DFT results

Fe₂NiB [Pnma, No. 62]
functional: DFT-LDA
density of electronic states g(E) within roughly 0.4 eV on either side of the Fermi level: 0.921 states/eV per atom
spin polarization ratio near the Fermi energy: -9.15 %
maximum spin magnetic moment on a single atom: 1.788 μ_B

AgAlSnSe₄ [I4̄, No. 82], substitutional chlorine impurity at the selenium site (Cl_Se), 1 in 20
functional: HSE06 hybrid DFT
unit-cell edge length a: 6.027 Å
c-axis lattice parameter: 10.84 Å
average distance from the dopant site to its 3 nearest neighbors: 2.751 Å
volume change per atom: 1.406 %

Na₂CN₂ [C2/m, No. 12], (1 0 0) slab, 11.8 Å film
functional: sX-LDA
ionization potential (IP): 4.74 eV

ZrMo₂O₈ [C2/m, No. 12], substitutional tantalum impurity at the molybdenum site (Ta_Mo), 1 in 8
functional: DD-RSH-CAM
remark: doubtful: the cells may differ in a second way, such as a distortion that only some of them made, so their differences needn't come from the stated change
calculated maximum gap around the Fermi energy: 4.598 eV
calculated electronic gap between occupied and empty levels: 4.598 eV

PbSn₂Te₃ [Immm, No. 71], (1 0 0) slab, 6.7 Å film
functional: N12
remark: doubtful
electron work function: 4.02 eV

Mn2Ga2Sn [P-3m1], (10-10) surface, 11.3 Å film
functional: PBEsol+DMFT
calculated energy gap: 0.00 eV

BaIn₃Bi₂ [C2/m, No. 12], (1 1 0) slab, 15.9 Å film
functional: DFT (PBEsol)
surface formation energy: 0.42 J m⁻²

Sr₂Bi₂O₂Te₃ [C2/m, No. 12], (0 1 0) slab, 4.2 Å film
functional: WC
ionization potential (IP): 4.86 eV

HgAsP [R3m, No. 160], (112̄0) slab, 5.2 Å film
functional: HISS+SOC
calculated direct band gap: 1.668 eV

Hf₂ZrS₄Se₂ [C2, No. 5], 2D sheet, 1 layer
functional: r2SCAN meta-GGA
calculated direct band gap: 1.911 eV

Zr₅Sn₃Si [P6₃/mcm, No. 193], substitutional arsenic impurity at the tin site (As_Sn), 1 in 12
functional: HISS
density of electronic states g(E) within roughly 0.4 eV on either side of the Fermi level: 0.409 states/eV per atom

V₃Mo₈ [C2/m, No. 12], (1 0 0) slab, 14.1 Å film
functional: DFT (PBEsol)
density of electronic states g(E) within roughly 0.2 eV on either side of the Fermi level: 0.779 states/eV per atom

ZnCdSiF8 [Cm]
functional: DFT (PBEsol)
E_form: -2.61 eV atom⁻¹

Ir₂PdGa₃ [P4/mmm, No. 123], (1 0 1) slab, 11.2 Å film
functional: DFT (PBEsol)
surface formation energy: 1.91 J m⁻²

Ni₇Ge₂Si [I4/mmm, No. 139], (1 0 0) slab, 5.4 Å film
functional: PET-OMat-S (machine-learned potential)
surface formation energy: 1.67 J m⁻²

Ir₂Co₃ [I4/mmm, No. 139], substitutional palladium impurity at the iridium site (Pd_Ir), 1 in 10
functional: HSE06 hybrid DFT
remark: doubtful: the cells may be in different spin or electronic states, so their differences needn't come from the stated change
density of electronic states g(E) within roughly 0.4 eV on either side of the Fermi level: 0.486 states/eV per atom
spin polarization ratio near the Fermi energy: -8.37 %
cell spin magnetic moment: 34.93 μ_B

MgCN₂ [P6₃/mmc, No. 194], (112̄0) slab, 6.5 Å film
functional: SCAN+rVV10
ionization potential (IP): 5.74 eV

Mg₄Zn₄S₅Te₃ [P3m1, No. 156], neutral zinc antisite on the tellurium site (Zn_Te) (site 2 of 3), 64-atom cell
functional: DFT-LDA
calculated electronic gap between occupied and empty levels: 0.035 eV

Pd6Sb2P [P-62m]
functional: r2SCAN+SOC
density of electronic states g(E) within roughly 0.2 eV on either side of the Fermi level: 0.539 states/eV per atom

La₅PSe₄ [I4/mmm, No. 139], (1 1 0) slab, 9.0 Å film
functional: r2SCAN meta-GGA
surface formation energy: 0.57 J m⁻²

CaAlSiO4F [C2/c]
functional: PBE0
atomic volume: 10.8 Å3/atom
observed: volume = 10.76 Å³/atom (diffraction)

ScBi₂S₄Br [C2/m, No. 12], neutral sulfur antisite on the bromine site (S_Br), 48-atom cell, from the pure elements
functional: r2SCAN meta-GGA
E_form: 2.36 eV

MgScPt₄Si₂ [Amm2, No. 38], neutral vacant platinum site (Va_Pt) (site 2 of 2), 24-atom cell
functional: DFT (PBEsol)
density of electronic states g(E) within roughly 0.4 eV on either side of the Fermi level: 0.353 states/eV per atom

TiWMo2Co12 [P-6m2], Re substituting for Mo, 1 in 6
functional: DFT (PBEsol)
substitution energy E_sub: 0.04 eV

Ba₂NiOsO₆ [Fm3̄m, No. 225]
functional: sX-LDA
maximum spin magnetic moment on a single atom: 1.825 μ_B
observed: ordered moment = 2.13 μB (for Ni, 5 K, neutron powder diffraction in 45 kOe)

Ge₂SiC [R3m, No. 160], substitutional sulfur impurity at the carbon site (S_C), 14.3% S
functional: r2SCAN meta-GGA
unit-cell edge length a: 3.686 Å
c-axis lattice parameter: 17.60 Å
mean distance between the dopant and the closest atom: 2.204 Å
volume change per atom: 5.143 %

Co₂NbGe₂ [I4/mmm, No. 139]
functional: SOGGA
density of electronic states g(E) within roughly 0.4 eV on either side of the Fermi level: 0.746 states/eV per atom

Pd₂NiAu [R3̄m, No. 166], (112̄0) slab, 9.6 Å film
functional: HSE06 hybrid DFT
calculated energy gap: 0.00 eV

hexagonal close-packed Ru, (101̄1) slab, 6.1 Å film
functional: PET-OMat-S (machine-learned potential)
surface formation energy: 2.93 J m⁻²

LaYAu₄, film, in (101) orientation,, about 10 Å thick, with Ag for the outermost Au
functional: DFT (PBEsol)
density of electronic states g(E) within roughly 0.2 eV on either side of the Fermi level: 0.552 states/eV per atom

NaCuC₂ [P4/mmm, No. 123], (1 1 0) slab, 7.9 Å film
functional: DFT (PBEsol)
ionization potential (IP): 5.12 eV

Rh₃Ga₄ [R3̄m, No. 166], neutral vacant rhodium site (Va_Rh) (11-fold site), 28-atom cell
functional: r2SCAN meta-GGA
mean radial displacement of the defect's first coordination shell (positive outward): -0.007 Å
displacement d_max of the most displaced host atom: 0.098 Å